Computed values

monoclinic InAl<sub>2</sub>As<sub>3</sub> (Cc, monoclinic) | r2SCAN+rVV10 | volume 24 Å³ per atom
KTi3N4 (R-3m) | GGA-PBEsol | bulk modulus 183 GPa
K4Li3Tl2Ga3F18 (R-3m) | r²SCAN | net moment 0.0 μB per atom
A15 Mo<sub>3</sub>Pt | r²SCAN | volume 15 Å³ per atom [measured: volume = 15.50 Å³/atom (diffraction)]
Er3Ru2Ge2Si (Cmcm) | r²SCAN | shear modulus 65 GPa | Young's modulus 165 GPa
tetragonal Mn<sub>3</sub>Si (I4mm, tetragonal) | r²SCAN | calculated band gap 0.0 eV [measured: Mn3Si (Fm-3m): band gap = 0 eV (metallic, no gap)]
RaHfN2 (I-42d) | r²SCAN | net moment 0.0 μB per atom
rhombohedral CsScTe<sub>2</sub> (R-3m, rhombohedral) | r2SCAN+rVV10, quasi-harmonic to first order | mean linear thermal expansion at 300 K by r2SCAN 15.1 10⁻⁶/K | mean linear thermal expansion from 300 to 1000 K by r2SCAN 15.4 10⁻⁶/K | mean Grüneisen parameter at 300 K by r2SCAN 1.32 | thermal pressure coefficient at 300 K by r2SCAN 1.50 MPa/K